The point defect Zr_Ag^0 in Zr5Ag (P4/mmm, no. 123) (24-atom cell, Ag-rich) was studied in mBEEF (remark: doubtful: it includes the strain energy of another functional's geometry), where its defect formation enthalpy ΔHf equals 1.24 eV. Se substituting for O (2-fold site) in Ba3CaGe2O8 (P-3m1) (1 in 16) was studied in SOGGA11, where its energy of substitution equals 1.85 eV. Within r2SCAN meta-GGA, a neutral Pd-on-Zr antisite in ZrPd3 (I4/mmm) (32-atom cell) is found to have a mean outward NN displacement Δr around the defect of -0.009 angstrom and a maximum host-atom displacement Δr_max of 0.024 angstrom. The point defect Al_Y^0 in YSc2Al3N6 (P-3m1, no. 164) (48-atom cell, from the pure elements) was studied in SCAN+rVV10 (remark: doubtful: it includes the strain energy of another functional's geometry), where its defect formation enthalpy ΔHf equals 1.11 eV. LaPdP (P6_3/mmc, no. 194) was studied in rev-vdW-DF2 (remark: doubtful), where its N(E) within ~0.4 eV of EF equals 0.383 states/eV per atom. A (100) slab of YZrAs (I4/mmm, no. 139) (8.1 Å film) was studied in MGGAC, where its N(E) within ~0.2 eV of EF equals 0.978 states/eV per atom. The point defect W_Mo^0 in WMo3 (Pm-3n, no. 223) (32-atom cell) was studied in r2SCAN meta-GGA, where its mean outward NN displacement Δr around the defect equals 0.000 angstrom and its maximum host-atom displacement Δr_max equals 0.015 angstrom. Within r2SCAN meta-GGA, Nb4W5Mo (P4/mmm, no. 123) is found to have a lattice constant a of 3.209 angstrom, a c lattice constant of 16.11 angstrom, a calculated density of 13.89 g/cm^3, a mean distance to the closest neighbouring atom of 2.774 angstrom and a closest atom–atom distance of 2.749 angstrom. Within r2SCAN meta-GGA, Ti2MoAl (P4/mmm, no. 123) is found to have a N(E) within ~0.2 eV of EF of 0.617 states/eV per atom and an average Fermi velocity of 3.804 10⁵ m/s. The (001) surface of BaH4O2Br2 (C2/c) (3.8 Å film) was studied in HSE06 hybrid DFT, where its ionization energy equals 7.11 eV. Within PET-OMat-S+D3(BJ) (machine-learned potential), CuV2F12 (P-1, no. 2) is found to have a G_Hill of 12.52 GPa, a VRH Young's modulus of 30.84 GPa and a ν (Hill average) of 0.231. Within HSE06 hybrid DFT, SrZnBiH (P3m1, no. 156) is found to have a computed Eg (direct) of 1.065 eV. A (010) slab of Sr2PbO4-type Cd2SnO4 (9.9 Å film) was studied in DFT (PBEsol), where its γ_surf equals 0.92 J m⁻². SbP5 (Cm, no. 8) was studied in PBEsol+D3(BJ), where its computed HOMO-LUMO energy gap ΔEHL equals 0.000 eV. An isolated sheet of Ta2CS2 was studied in HSE06 hybrid DFT, where its electron work function equals 5.50 eV. A thin film exposing the (110) face of Al2PAs (about 8 Å thick) was studied in r2SCAN meta-GGA, where its ionization energy equals 5.83 eV. Within HSE06 hybrid DFT, MgCdHg2Te4 (P4mm, no. 99) is found to have a computed band-gap energy of 0.00 eV. Within HSE06 hybrid DFT, a (100) slab of In2GaAl2Sb5 (I-4m2, no. 119) (8.9 Å film) is found to have an ionization energy of 4.98 eV. HfZr3Se4Te4 (Cm, no. 8) was studied in r²SCAN+SOC (remark: doubtful: it includes the strain energy of another functional's geometry), where its enthalpy of formation equals -1.30 eV/atom. Within DFT (PBEsol), the (10-10) surface of Ba2Cu6P3 (P-62m) (6.7 Å film) is found to have a N(E) within ~0.2 eV of EF of 0.348 states/eV per atom. The point defect Ca_W in BaWO4 (C2/c, no. 15) (1 in 4) was studied in HSE06 hybrid DFT, where its c lattice constant equals 12.87 angstrom, its mean dopant–neighbour distance over the 4 closest atoms equals 2.282 angstrom and its ΔV_atom/V_atom equals 2.988 %. Within HSE06 hybrid DFT, the point defect v_Al^0 in Pt6PdAl (P4/mmm, no. 123) (32-atom cell) is found to have a N(E) within ~0.4 eV of EF of 0.746 states/eV per atom. Within OFR2, a (110) slab of TiO2-II (Pbcn, no. 60) (10.5 Å film) is found to have an electron affinity χ of 4.31 eV. Experiment gives TiO2 (phase not stated) an electron affinity of 4.8 eV (single crystal, (110) face, derived from measured work function minus bulk Fermi level depth, UPS and conductivity). C40 TaSi2 (P6422) was studied in mBEEF, where its V/N equals 14.1 Å3/atom. Experimentally, it has a volume of 14.47 Å³/atom (diffraction).